formula & symmetry & theory & remark & result & measured \\
\hline
MnAg3 & P4/mmm & DFT-r2SCAN & - & largest local moment 4.26 μB; magnetic polarization J 0.00 T; magnitude of the spin polarization at the Fermi level 0.00 %; ferromagnetic stabilization energy relative to the lowest competing magnetic order -76 meV per magnetic atom & - \\
Rh$_{3}$Ni$_{2}$Y$_{5}$ & R$\bar{3}$m, no. 166 & DFT-r2SCAN & the magnetic order is undecided & largest local moment 0.26 μB; magnetic polarization J 0.00 T; magnitude of the spin polarization at the Fermi level 0.00 %; ferromagnetic stabilization energy relative to the lowest competing magnetic order -3 meV per magnetic atom & - \\
Mn$_{4}$RbO$_{8}$ & C2/m, no. 12 & DFT-r2SCAN & the magnetic order is undecided & largest local moment 3.14 μB; magnetic polarization J 0.30 T; ferromagnetic stabilization energy relative to the lowest competing magnetic order -42 meV per magnetic atom & - \\
nickel aluminum oxide & Imma, no. 74 & r2SCAN+U+rVV10 & - & largest local moment 1.67 μB; magnetic polarization J 0.00 T; ferromagnetic stabilization energy relative to the lowest competing magnetic order -7 meV per magnetic atom & - \\
Cu$_{2}$Ba$_{2}$RaO$_{5}$ & Cmcm, no. 63 & r2SCAN+U & - & largest local moment 0.56 μB; magnetic polarization J 0.00 T; ferromagnetic stabilization energy relative to the lowest competing magnetic order -144 meV per magnetic atom & - \\
TaTi$_{2}$FeO$_{8}$ & Cmmm, no. 65 & r2SCAN+U & - & largest local moment 4.02 μB; magnetic polarization J 0.00 T; ferromagnetic stabilization energy relative to the lowest competing magnetic order -8 meV per magnetic atom & - \\
CuMnF6 & P-1 & r2SCAN+U & - & largest local moment 2.51 μB; magnetic polarization J 0.00 T; ferromagnetic stabilization energy relative to the lowest competing magnetic order -3 meV per magnetic atom & - \\
InNb$_{5}$TiSb & Pmm2, no. 25 & DFT-r2SCAN & the magnetic order is undecided & largest local moment 0.34 μB; magnetic polarization J 0.00 T; magnitude of the spin polarization at the Fermi level 0.00 %; ferromagnetic stabilization energy relative to the lowest competing magnetic order -3.9 meV per magnetic atom & - \\
CuCaO$_{2}$ & Cmcm, no. 63 & r2SCAN+U+rVV10 & - & largest local moment 0.59 μB; magnetic polarization J 0.00 T; ferromagnetic stabilization energy relative to the lowest competing magnetic order -154 meV per magnetic atom & CuCaO2 (P4/mmm): ordered moment = 0.51 μB (for Cu) \\
Ni2O3 & P21/m & r2SCAN+U & the magnetic order is undecided & largest local moment 1.48 μB; magnetic polarization J 0.46 T; magnitude of the spin polarization at the Fermi level 100 %; ferromagnetic stabilization energy relative to the lowest competing magnetic order 2 meV per magnetic atom & - \\
NiNa$_{4}$O$_{3}$ & Cc, no. 9 & r2SCAN+U & the magnetic order is undecided & largest local moment 1.52 μB; magnetic polarization J 0.00 T; ferromagnetic stabilization energy relative to the lowest competing magnetic order 0.0 meV per magnetic atom & - \\
CuFeO2 & I-42d & r2SCAN+U & - & largest local moment 3.65 μB; magnetic polarization J 0.00 T; ferromagnetic stabilization energy relative to the lowest competing magnetic order -175 meV per magnetic atom & CuFeO2 (delafosite, R-3m): ordered moment = 4.4 μB (for Fe); CuFeO2 (delafossite, rhombohedral, R-3m): saturation moment per atom = 1.25 μB (powder, in a saturating field, 8 K, pulsed-field magnetization) \\
Ni8Pd & I4/mmm & DFT-r2SCAN & - & largest local moment 0.86 μB; magnetic polarization J 0.75 T; magnitude of the spin polarization at the Fermi level 76 %; ferromagnetic stabilization energy relative to the lowest competing magnetic order 79 meV per magnetic atom & - \\
MnCu3 & Pm-3m & DFT-r2SCAN & - & largest local moment 3.94 μB; magnetic polarization J 0.00 T; magnitude of the spin polarization at the Fermi level 0.00 %; ferromagnetic stabilization energy relative to the lowest competing magnetic order -58 meV per magnetic atom & - \\
Ni2AlTe & P4/nmm & r2SCAN+rVV10 & the magnetic order is undecided & largest local moment 0.08 μB; magnetic polarization J 0.03 T; magnitude of the spin polarization at the Fermi level 18 %; ferromagnetic stabilization energy relative to the lowest competing magnetic order 0.0 meV per magnetic atom & - \\
Pt$_{2}$NiV & I4/mmm, no. 139 & DFT-r2SCAN & - & largest local moment 1.04 μB; magnetic polarization J 0.00 T; magnitude of the spin polarization at the Fermi level 0.00 %; ferromagnetic stabilization energy relative to the lowest competing magnetic order -23.5 meV per magnetic atom & - \\